DFT results

crystal  symmetry  system  functional  calculated smallest direct gap [eV]  experimental value
tetragonal perovskite barium titanate  -  +2.4% biaxial strain in the (100) plane  PBEsol  2.314  unstrained BaTiO3 (P4mm): smallest direct gap = 3.05 eV (298 K, optical absorption)
ordered Sc0.5In0.5N  P-6m2, hexagonal  +3.6% uniaxial strain along [0001]  r²SCANh  1.584  -
ordered Sc0.25Ga0.75N  P-6m2, hexagonal  at 4.5 GPa  r2SCAN  1.498  -
MgZnO2  Pmn21  -0.8% uniaxial strain along [001]  PW91  1.691  MgZnO2 (alloy, P63mc): band gap = 4.5 eV (film)